Simulation summary

HSE06+D3 run on CdSb-type ZnAs finished: computed least direct gap = 1.43 eV
HSE06 with spin-orbit coupling run on zinc-blende CuBr, using the r²SCAN-relaxed structure finished: computed least direct gap = 2.14 eV; vs expt.: band gap = 3.07 eV